{"compound": "AgAuZnSiSe4", "space_group": "I-4, No. 82", "method": "DFT-PBEsol", "formation energy [eV per atom]": -0.3}
{"compound": "YTiAg4", "space_group": "Cmmm, No. 65", "method": "optB88-vdW", "density of states within about 0.2 eV of the Fermi level [states/eV per atom]": 0.623, "spin polarisation near the Fermi level [%]": 26.70, "largest spin moment on one atom [μB]": 0.772}
{"compound": "YNaSe2", "space_group": "P-3m1, No. 164", "method": "PET-OMat-S+D3(BJ) (machine-learned potential)", "mean lattice thermal conductivity at 300 K [W/(m K)]": 3.920, "lattice thermal conductivity across the c axis at 300 K [W/(m K)]": 5.041, "lattice thermal conductivity along the c axis at 300 K [W/(m K)]": 1.676, "mean lattice thermal conductivity at 300 K with a single isotope of each element [W/(m K)]": 3.981}
{"compound": "HfNbIr4Zn2", "space_group": "P4/mmm, No. 123", "method": "DFT-PBEsol", "lowest optical phonon at the zone centre (negative if imaginary) [cm⁻¹]": 88.13, "resistivity from phonons at 300 K (in the basal plane) [μΩ cm]": 20.80, "resistivity from phonons at 300 K (along c) [μΩ cm]": 4.190, "electron-phonon coupling constant λ": 0.230, "electrons' mean free path at 300 K [nm]": 14.20}
{"compound": "YInO3", "space_group": "R3c", "method": "DFT (LDA)", "transverse speed of sound in a polycrystal [km/s]": 3.048, "elastic Debye temperature [K]": 431.1}
{"compound": "InAlP2", "space_group": "P-4m2, No. 115", "system": "at a pressure of 2 GPa", "method": "hybrid DFT (HSE06)", "calculated band gap [eV]": 2.1, "observed": "In0.5Al0.5P (zincblende random alloy, F-43m): smallest direct gap 2.6 eV (film, low-temperature optical absorption)"}
{"compound": "Ta2SiC", "space_group": "R-3m, No. 166", "method": "DFT-PBEsol", "lowest optical phonon at the zone centre (negative if imaginary) [cm⁻¹]": 120.2}
{"compound": "WPt5", "space_group": "P-62m, No. 189", "system": "+3% strain along [1-100], no Poisson relaxation", "method": "DFT (r2SCAN)", "mean distance to the nearest neighbour [Å]": 2.764, "shortest distance from W to its first shell of neighbours [Å]": 2.782, "longest distance from W to its first shell of neighbours [Å]": 2.872}
{"compound": "NaGeP", "space_group": "R3m, No. 160", "method": "DFT (LDA)", "formation energy [eV per atom]": -0.3}
{"compound": "BaZn3O4", "space_group": "Cmmm", "method": "N12", "volume [Å³ per atom]": 15}
{"compound": "K2AuLiS2", "space_group": "C2/m, No. 12", "method": "SevenNet-l3i5 (machine-learned potential)", "volume [Å³ per atom]": 30}
{"compound": "In2Ga2NSb3", "space_group": "P3m1, No. 156", "method": "DFT (LDA)", "density of states within about 0.2 eV of the Fermi level [states/eV per atom]": 0.188}
{"compound": "Sc2In2BN5", "space_group": "R3m, No. 160", "method": "hybrid DFT (HSE06)", "lowest optical phonon at the zone centre (negative if imaginary) [cm⁻¹]": -601.1}
{"compound": "Ca2OTe", "space_group": "I-42d, No. 122", "method": "DFT (r2SCAN)", "volume [Å³ per atom]": 24}
{"compound": "Ba2PdPtH8", "space_group": "C2/m, No. 12", "method": "HSE12+SOC", "calculated band gap [eV]": 3.1}
{"compound": "ZrHf2CuN", "space_group": "P4/mmm", "method": "HSEsol+SOC", "calculated band gap [eV]": 0.0}
{"compound": "Hf3ZrH8", "space_group": "I4/mmm", "method": "DFT (LDA)", "volume [Å³ per atom]": 8}
{"compound": "MgAs2", "space_group": "I4_122, No. 98", "method": "DFT (LDA)", "volume [Å³ per atom]": 23}
{"compound": "IrRhZnSn", "space_group": "F-43m, No. 216", "system": "using the IrRhZnGa cell parameters", "method": "hybrid DFT (HSE06)", "calculated band gap [eV]": 0.0}
{"compound": "InGa2AlP4", "space_group": "I-4, No. 82", "method": "PET-OMAD-S (machine-learned potential)", "volume [Å³ per atom]": 21}
{"compound": "Mg3CdO4", "space_group": "P3m1, No. 156", "method": "DFT-PBEsol", "remark": "without LO-TO splitting", "highest zone-center phonon frequency [cm⁻¹]": 636}
{"compound": "GaAl4N5", "space_group": "I-4, No. 82", "method": "DFT-PBEsol", "static dielectric constant": 9}
{"compound": "HfZrVN3", "space_group": "P-6m2, No. 187", "method": "hybrid DFT (HSE06)", "density of states within about 0.4 eV of the Fermi level [states/eV per atom]": 0.382}
{"compound": "In5P4Sb", "space_group": "I-4m2, No. 119", "system": "-2% equibiaxial strain in (001)", "method": "DFT (r2SCAN)", "strain normal to the (001) plane [%]": 2.152}